Rb₂NaAgTiSe₄ (space group C222), P = 8 GPa; r2SCAN meta-GGA; calculated lowest direct band-gap energy E_dir 1.327 eV
PbTaNbO6 (space group Cm); DFT (PBEsol); formation energy per atom -2.48 eV/atom
KTlGe (space group P-6m2); r2SCAN meta-GGA; density of states within about 0.2 eV of the Fermi energy 0.097 states/eV per atom
AgHg₂GaS₄ (space group I4̄2m); MS1; volume per atom 24.0 Å^3/atom
potassium nitrate-III, (101̄0) in-plane biaxial strain of -0.5%; DFT (PBEsol) (remark: without LO-TO splitting); highest-frequency Γ mode without LO–TO splitting 1382 cm-1
BaAg₂InSn (space group I4̄m2); r²SCAN+SOC; formation energy per atom -0.35 eV/atom
Heusler-type trimanganese silicide; r2SCAN meta-GGA (remark: doubtful); volume per atom 10.8 Å^3/atom [experiment: volume 11.71 Å³/atom (diffraction)]
Ta3W3Li4 (space group Amm2); DFT-LDA; formation energy per atom 0.48 eV/atom
VCuPd₂ (space group P4/mmm); DFT (PBEsol) (remark: doubtful: the cell and its end members may not have kept one structure); E_mix (ref. VCu₃ and VPd₃, both P4/mmm) -76.56 meV/atom
Sc₃C₂ (space group P3̄m1), P = 15 GPa; r2SCAN meta-GGA; lowest ω_opt(Γ) (< 0 if imaginary) 195.8 cm-1
B1 cadmium selenide, under biaxial strain of +2% in the (001) plane, other dimensions fixed; PET-OMat-S (machine-learned potential); energy relative to the unstrained structure 7.905 meV/atom; average in-plane normal stress (+ tensile, − compressive) 2.473 GPa
Ti₄RhCu (space group P4/mmm); DFT (PBEsol); intrinsic resistivity at 300 K 22.9 uOhm cm
ordered CdS₀.₂Se₀.₈ (space group I4̄m2); DFT-LDA; electron band mass 0.05 m₀
MgScCu2 (space group Fm-3m), -2% biaxial strain in the (111) plane; OFR2; volume per atom 15.3 Å^3/atom
Cs2Li2ThO4 (space group C2/m); r²SCAN0; calculated electronic band gap 5.99 eV
SbAs₂P₉ (space group P1); r²SCAN+D3(BJ); calculated electronic band gap 0.00 eV